Simulation summary

Ga₂S₃ in No. 166, under 4.5 GPa / rVV10 / average volume per atom: 18.1 Å^3/atom; vs experiment: Ga2S3 (Cc) at ambient pressure: volume = 21.34 Å³/atom (294 K, diffraction)